DFT results

LiInCu4 (F-43m) / DFT-LDA / average DOS within approximately ±0.2 eV of the Fermi level 0.428 states/eV per atom
HfTi3S3Se5 (Pm) / r2SCAN+D3(BJ) / mean distance between the titanium site and the 6 closest atoms 2.516 Å
Heusler YCu2In (Fm-3m) / DFT (PBEsol) / formation energy from the elements -0.35 eV per atom
LaGaSeS (Pm) / DFT (PBEsol) / bulk modulus B 68 GPa
CsOsF6 (R-3m), [1-100], [11-20] shear strain component = +1.2% / DFT (PBEsol) / highest spin magnetic moment among all atomic sites 1.587 μ_B / strain-induced change in total energy 0.061 meV/atom / shearing stress (τ) 0.086 GPa
Zr2Ru3In (P4/mmm) / TM / volume 16.9 A^3/atom
Rb2ZrCl6 (R-3) / r2SCAN+D3(BJ) / formation energy from the elements -2.34 eV per atom
fluorite-type BaBr2 / hybrid DFT (HSE06) / volume 38.4 A^3/atom; vs measured: BaBr2 (Pnma): volume = 33.90 Å³/atom (diffraction)
Ga4Se3S5 (P1), biaxial ε∥ = -2.4%, (001) plane / DFT (r2SCAN) / static dielectric constant κ 9.4
Ba6MgZnO8 (R32) / DFT (PBEsol) / lowest q = 0 optical phonon frequency ν_opt (minus sign if imaginary) 55.98 cm-1
cubic V3Si, [110] axis strained uniaxially by -2% / DFT (PBEsol) / theoretical VBM–CBM gap 0.00 eV; vs measured: unstrained V3Si (Pm-3n): band gap = 0 eV (a metal, no gap)
TePI (P3m1) / rVV10 / lowest q = 0 optical phonon frequency ν_opt (minus sign if imaginary) 69.96 cm-1 / directionally averaged lattice thermal conductivity κL at 300 K 2.223 W/m-K / in-plane (⊥ c) lattice thermal conductivity at 300 K 2.904 W/m-K / isotopically pure lattice thermal conductivity κ_pure at 300 K, averaged over x, y and z 2.231 W/m-K
ZnGa3 (I4/mmm) / HSE12 / average DOS within approximately ±0.2 eV of the Fermi level 0.311 states/eV per atom / average electron speed at the Fermi level 16.89 10⁵ m/s
Mg3PtPd2 (P4/mmm) / r2SCAN+SOC / theoretical VBM–CBM gap 0.00 eV
WNbSi (Pmmn) / PBEsol+DMFT / theoretical VBM–CBM gap 0.00 eV
La2Pd3NiAl2 (P3m1) / PET-OMat-S (machine-learned potential) / Voigt–Reuss–Hill shear modulus 29.17 GPa / Hill-averaged Young's modulus 78.18 GPa / c11 137.7 GPa / c12 69.52 GPa / c13 55.39 GPa / c33 107.5 GPa
CaMg2Bi2 (P-3m1), (0001) biaxial strain, ε∥ = +1.5%, ε⊥ = 0 / SCAN0 / theoretical VBM–CBM gap 1.50 eV
CsK2Cl3 (P-3m1), on the lattice of CsK2Br3 / DFT (r2SCAN) (remark: without LO-TO splitting) / highest optical phonon frequency at Γ 150 cm-1
Al2BP3 (P3m1), [0001] axis strained uniaxially by +2% / PET-OMat-S (machine-learned potential) / volume 18.0 A^3/atom
NaCa2InCl6 (R3) / DFT (PBEsol) / static dielectric constant κ 9.7
HfNbBN (R3m) / DFT (r2SCAN) / average DOS within approximately ±0.2 eV of the Fermi level 0.353 states/eV per atom / average electron speed at the Fermi level 5.822 10⁵ m/s / direction-averaged Drude plasma frequency 5.474 eV / ab-plane unscreened plasma frequency 5.594 eV / c-axis Drude plasma frequency 5.226 eV / orientationally averaged ρλ figure of merit 10.29 10⁻¹⁶ Ω m²
beta-cristobalite SiO2 (I-42d), biaxial ε∥ = +4.5%, (110) plane / Tersoff (force field) / lowest q = 0 optical phonon frequency ν_opt (minus sign if imaginary) 137.4 cm-1
Mo2Sn3Si (Fmm2) / PET-OMat-S (machine-learned potential) / bulk modulus B 127 GPa
CsRb2InBr3Cl (Pm), (001) biaxial strain, ε∥ = +1.6%, ε⊥ = 0 / hybrid DFT (HSE06) / theoretical minimum direct band gap 4.224 eV